Calculated properties

| compound | symmetry | method | remark | result | experiment |
|---|---|---|---|---|---|
| orthorhombic Pd₂CuRb₂S₄ | Fmmm, No. 69 | r²SCAN+rVV10 | - | largest local moment 0.34 Bohr magnetons; magnetic polarization J 0.00 T; energetic preference for ferromagnetism over the lowest-lying alternative ordering -29 meV per magnetic atom | - |
| monoclinic CuLi₂O₃ | C2/m, No. 12 | r²SCAN+U+rVV10 | the magnetic order is undecided | largest local moment 0.59 Bohr magnetons; magnetic polarization J 0.24 T; magnitude of the spin polarisation of the Fermi-level density of states 100 %; energetic preference for ferromagnetism over the lowest-lying alternative ordering 4 meV per magnetic atom | - |
| Mn2PdO6 | Pnma | r²SCAN+U | - | largest local moment 2.56 Bohr magnetons; magnetic polarization J 0.00 T; energetic preference for ferromagnetism over the lowest-lying alternative ordering -25 meV per magnetic atom | - |
| double perovskite CuSr₂TeO₆ | - | r²SCAN+U | - | largest local moment 0.73 Bohr magnetons; magnetic polarization J 0.00 T; energetic preference for ferromagnetism over the lowest-lying alternative ordering -3 meV per magnetic atom | ordered moment 0.69 μB (for Cu, at 1.5 K, by neutron diffraction) |
| tetragonal MoVSr₂O₆ | P4/mmm, No. 123 | r2SCAN meta-GGA | - | largest local moment 0.87 Bohr magnetons; magnetic polarization J 0.00 T; magnitude of the spin polarisation of the Fermi-level density of states 0.00 %; energetic preference for ferromagnetism over the lowest-lying alternative ordering -25 meV per magnetic atom | - |
| tetragonal FeTa₄P | P4/mcc, No. 124 | r2SCAN meta-GGA | the magnetic order is undecided | largest local moment 1.39 Bohr magnetons; magnetic polarization J 0.00 T; magnitude of the spin polarisation of the Fermi-level density of states 0.00 %; energetic preference for ferromagnetism over the lowest-lying alternative ordering -2 meV per magnetic atom | - |
| monoclinic MoTiLaSrO₆ | Pc, No. 7 | r²SCAN+U | - | largest local moment 1.64 Bohr magnetons; magnetic polarization J 0.00 T; energetic preference for ferromagnetism over the lowest-lying alternative ordering -26 meV per magnetic atom | - |
| Ca2CuNiN2 | P42/mnm | r2SCAN meta-GGA | - | largest local moment 0.64 Bohr magnetons; magnetic polarization J 0.13 T; magnitude of the spin polarisation of the Fermi-level density of states 100 %; energetic preference for ferromagnetism over the lowest-lying alternative ordering 14 meV per magnetic atom | - |
| MnAl3Sb3Se | Pmm2 | HSE06 hybrid DFT | - | largest local moment 4.42 Bohr magnetons; magnetic polarization J 0.00 T; energetic preference for ferromagnetism over the lowest-lying alternative ordering -17 meV per magnetic atom | - |
| Sc7Al | P-6m2 | r2SCAN meta-GGA | - | largest local moment 0.33 Bohr magnetons; magnetic polarization J 0.19 T; magnitude of the spin polarisation of the Fermi-level density of states 3 %; energetic preference for ferromagnetism over the lowest-lying alternative ordering 10 meV per magnetic atom | - |
| rhombohedral V₄Ta₂O₉ | R-3, No. 148 | r²SCAN+U | - | largest local moment 2.12 Bohr magnetons; magnetic polarization J 0.00 T; energetic preference for ferromagnetism over the lowest-lying alternative ordering -271.7 meV per magnetic atom | - |
| hexagonal Fe₁₂Tb₂As₇ | P-6, No. 174 | r2SCAN meta-GGA | 4f moments left out | largest local moment 3.11 Bohr magnetons; magnetic polarization J 0.00 T; magnitude of the spin polarisation of the Fermi-level density of states 0.00 %; energetic preference for ferromagnetism over the lowest-lying alternative ordering -41 meV per magnetic atom | - |
| monoclinic Y₃CH | C2/m, No. 12 | r2SCAN meta-GGA | the magnetic order is undecided | largest local moment 0.12 Bohr magnetons; magnetic polarization J 0.14 T; magnitude of the spin polarisation of the Fermi-level density of states 3 % | - |
| RhMoO4 | Cmmm | r²SCAN+U | the magnetic order is undecided | largest local moment 0.72 Bohr magnetons; magnetic polarization J 0.18 T; magnitude of the spin polarisation of the Fermi-level density of states 48 %; energetic preference for ferromagnetism over the lowest-lying alternative ordering 0.0 meV per magnetic atom | - |
| monoclinic TiCu₂Gd₂Sm₂O₁₀ | P2₁/c, No. 14 | r²SCAN+U | 4f moments left out | largest local moment 6.83 Bohr magnetons; magnetic polarization J 0.00 T; energetic preference for ferromagnetism over the lowest-lying alternative ordering -73 meV per magnetic atom | - |
| layered perovskite Sr2RuO4 | I4/mmm | r2SCAN meta-GGA | the magnetic order is undecided | largest local moment 1.09 Bohr magnetons; magnetic polarization J 0.24 T; magnitude of the spin polarisation of the Fermi-level density of states 99 %; energetic preference for ferromagnetism over the lowest-lying alternative ordering 2 meV per magnetic atom | - |